Calculated properties

At the r2SCAN+U level, CuVF8 (P2/c) shows a mean atomic volume of 13 Å³/atom.

According to r2SCAN meta-GGA, TlPb3O4 (P4mm) has a mean atomic volume of 20 Å³/atom.

At the PBEsol+DMFT at 600 K with a fixed double counting level, Ti2Mn2AlC3 (P63/mmc) (double counting: fixed, kelvin: 600) shows a spectral weight on magnetic ions normalised to the total at the poorer edge of the DMFT energy gap, assigned 0 if there is no gap or a broad band sets it of 0.0 %.

At the r2SCAN meta-GGA level, Y3AlC (Pm-3m) shows a ΔE_f of -0.5 eV/atom.

According to DD-r2SCANH with spin-orbit coupling, Cs2Ca(TeO3)2 (R-3m) has a DD-r2SCANH minimum direct gap minus fundamental gap of 0.14 eV.

At the HSE06 hybrid DFT level, Ni2SiS4 (P4/nmm) shows a theoretical band gap E_g of 1.7 eV.

According to r2SCAN meta-GGA, trirutile-type nickel tantalate has a compression modulus of 210 GPa.

According to r2SCAN meta-GGA, ZrPtSn (F-43m) has a mean atomic volume of 22 Å³/atom.

According to r2SCAN meta-GGA, BaCd2CoO5 (I4/mcm) has a max. atomic moment of 2.85 Bohr magnetons, a μ_0M of 0.00 T and an E(lowest non-FM order) − E(FM) of -29 meV per magnetic atom.

According to r2SCAN+rVV10, KAg2BS3 (Cmc21) has a ΔE_f of -0.6 eV/atom.

At the r2SCAN meta-GGA level, Sc5Ta4N6 (P-3m1) shows a total magnetic moment per atom of 0.0 μ_B/atom.

At the r2SCAN meta-GGA level, potassium diiodoaurate(I) (I4/mcm) shows a calculated density of 5.05 g cm⁻³ and a cohesive energy per atom of 2.57 eV/atom.

At the r2SCAN+U level, NiP2O6 (P-31m) shows a total magnetic moment per atom of 0.0 μ_B/atom.

According to vdW-DF-cx, arsenious sulfide (P63cm) has a mean atomic volume of 24 Å³/atom. Measurements on As2S3 (P21/c) find a volume of 23.38 Å³/atom (diffraction).

According to DFT (PBEsol), ZrPtH (P4/nmm) has a mean atomic volume of 13 Å³/atom.

According to PBE0, ordered Cs0.5Rb0.5F2 (I41/amd) has a total magnetic moment per atom of 0.0 μ_B/atom.

According to r2SCAN meta-GGA, Re3OsN (P-6m2) has a calculated density of 20.14 g cm⁻³, a decomposition energy (negative if stable) of 27 meV per atom, a cohesive energy per atom of 7.18 eV/atom and a Fermi-level density of states of 0.43 per eV per atom.

At the DFT (PBE) level, HfSeS (R3m) shows a mean atomic volume of 28 Å³/atom.

At the r2SCAN meta-GGA level, CdS2O7 (P21) shows a total magnetic moment per atom of 0.0 μ_B/atom.

At the r2SCAN meta-GGA level, NiRhF6 (R-3) shows a theoretical minimum direct energy gap of 0.38 eV.

At the r2SCAN meta-GGA level, LaV2Si2C (P4/mmm) shows a max. atomic moment of 0.68 Bohr magnetons, a μ_0M of 0.21 T, a Fermi-level spin polarization magnitude of 0.0 % and an E(lowest non-FM order) − E(FM) of 15 meV per magnetic atom.

At the r2SCAN meta-GGA level, double perovskite Ba2ZnUO6 shows a calculated density of 7.56 g cm⁻³, a decomposition energy (negative if stable) of 5 meV per atom and a cohesive energy per atom of 5.83 eV/atom.

According to r2SCAN meta-GGA, Fe4BeB (P4/nbm) has a max. atomic moment of 2.61 Bohr magnetons, a μ_0M of 1.97 T, a Fermi-level spin polarization magnitude of 38 % and an E(lowest non-FM order) − E(FM) of 165 meV per magnetic atom.

According to r2SCAN meta-GGA, TlCu2Se2 (I4/mmm) has a ΔE_f of -0.3 eV/atom. In the lab, TlCu2Se2 (I4/mmm) shows a formation enthalpy of -118.6 kJ/mol, or -0.2459 eV/atom (298 K, EMF of cells with a Cu+ solid electrolyte).